Ga2Al2P3As (space group Pm) by PBE+D3(BJ) -> volume 21.1 A^3/atom
Sr2PbTiO6 (space group P4/mmm) by MACE-MPA-0 (machine-learned potential) -> volume 14.0 A^3/atom
delta-MoN (space group P6_3mc), +1% biaxial strain in the (0001) plane by PET-OMat-S (machine-learned potential) -> volume 10.2 A^3/atom; vs measured: unstrained MoN (P63mc): volume = 10.01 Å³/atom (diffraction)
Ga4AlPAs4 (space group R3m), +1% biaxial strain in the (0001) plane by GFN1-xTB (tight binding) -> strain energy 1.752 meV atom⁻¹, average of the two in-plane principal stresses (tension taken as positive) 1.205 GPa
Sc2ZrAs2Se2 (space group Pmmm) by DFT-r2SCAN -> average DOS within approximately ±0.2 eV of the Fermi level 0.347 states/eV per atom
Cs4BaBr6 (space group R-3c), +3.6% uniaxial strain along [11-20] by DFT-PBEsol -> me* 0.35 mₑ
BaZn2Sn2 (space group P4/nmm), +2% biaxial strain in the (001) plane by PBE+D3(BJ) -> calculated E_gap 0.00 eV
HfAl (space group P-6m2) by DFT-PBEsol -> volume 19.3 A^3/atom